Crystal & Space group & Case & expt. & Method & V/N [Å3/atom] \\
\hline
TiNb$_{2}$Ru$_{3}$ & P4/mmm, #123 & - & - & GGA-PBE & 15.5 \\
tetragonal perovskite lead titanium oxide & - & - & volume 12.63 Å³/atom (diffraction) & DFT-LDA & 12.0 \\
γ-titanium monoaluminide & P4/mmm, #123 & pressurized to 4 GPa & - & PET-OMat-S (machine-learned potential) & 15.6 \\
gold & Fm$\bar{3}$m, #225 & biaxially strained by +1% in the (001) plane & unstrained Au (Fm-3m): volume 16.88 Å³/atom (293 K, diffraction) & PW91 & 18.1 \\
ZrSiC$_{2}$ & R3m, #160 & - & - & GGA-PBEsol & 13.1 \\
WC-type niobium mononitride & - & pressurized to 3 GPa & NbN (P-6m2) at ambient pressure: volume 10.44 Å³/atom (diffraction) & PET-OMat-S (machine-learned potential) & 11.0 \\
CaNi2P2 & I4/mmm & - & - & GGA-PBE & 14.4 \\
SiGe & P-3m1 & +3% biaxial strain in the (0001) plane & - & r²SCAN & 22.5 \\
antifluorite dipotassium selenide & - & - & volume 37.69 Å³/atom (diffraction) & CHGNet 0.3.0 (machine-learned potential) & 38.8 \\
ordered Si$_{0.5}$Ge$_{0.25}$Sn$_{0.25}$ & P$\bar{4}$m2, #115 & biaxially strained by -2% in the (001) plane & - & CHGNet 0.3.0 (machine-learned potential) & 24.6 \\
In$_{3}$STe$_{2}$ & P$\bar{3}$m1, #164 & - & - & GGA-PBEsol & 26.7 \\
Ag$_{2}$InGe & P4/mmm, #123 & - & - & r²SCAN & 19.2 \\
TiRh$_{3}$ & Pm$\bar{3}$m, #221 & - & volume 13.96 Å³/atom (diffraction) & PET-OMAD-S (machine-learned potential) & 13.7 \\
MgAgAs-type hafnium nickel stannide & - & pressurized to 12 GPa & HfNiSn (F-43m) at ambient pressure: volume 18.77 Å³/atom (diffraction) & GGA-PBEsol & 17.0 \\
TiAgAl$_{2}$ & P4/mmm, #123 & - & - & GGA-PBE & 16.3 \\
InGa2AlAs4 & P-4m2 & - & - & PBE+D4 & 24.3 \\
lithium hexafluorophosphate & R$\bar{3}$, #148 & - & - & GGA-PBE & 12.2 \\
zincblende gallium(III) arsenide & F$\bar{4}$3m, #216 & pressurized to 6 GPa & GaAs (F-43m) at ambient pressure: volume 22.59 Å³/atom (diffraction) & GGA-PBEsol & 21.1 \\
Pt$_{2}$Al$_{3}$ & P$\bar{3}$m1, #164 & biaxially strained by +3% in the (0001) plane & - & MEAM (force field) & 16.9 \\
LiGa$_{3}$ & Pm$\bar{3}$m, #221 & - & - & PET-OMAD-S (machine-learned potential) & 15.9 \\
zinc-blende InP & F-43m & +1.5% biaxial strain in the (111) plane & unstrained InP (F-43m): volume 25.03 Å³/atom (diffraction) & GFN1-xTB (tight binding) & 27.1 \\
cubic niobium(IV) carbide & - & biaxially strained by +3% in the (001) plane & unstrained NbC (Fm-3m): volume 11.16 Å³/atom (diffraction) & r²SCAN & 11.8 \\
ordered Sc$_{0.5}$In$_{0.5}$N & R$\bar{3}$m, #166 & - & - & GGA-PBEsol & 11.9 \\
rhombohedral aluminium carbide & - & pressurized to 12 GPa & Al4C3 (R-3m) at ambient pressure: volume 11.42 Å³/atom (diffraction) & AM05 & 10.8 \\